Crystal; Symmetry; Case; experimental value; Functional; Volume [Å³ per atom]
face-centered cubic platinum; -; -; volume = 15.09 Å³/atom (diffraction); LDA; 14.7
wurtzite gallium(III) nitride; -; at 9 GPa; GaN (P63mc) at ambient pressure: volume = 11.52 Å³/atom (diffraction); Tersoff (force field); 10.9
rock-salt CaSe; Fm-3m; -; -; GGA-PBEsol; 25.3
zinc-blende GaP; F-43m; -; volume = 20.24 Å³/atom (diffraction); r²SCAN; 20.6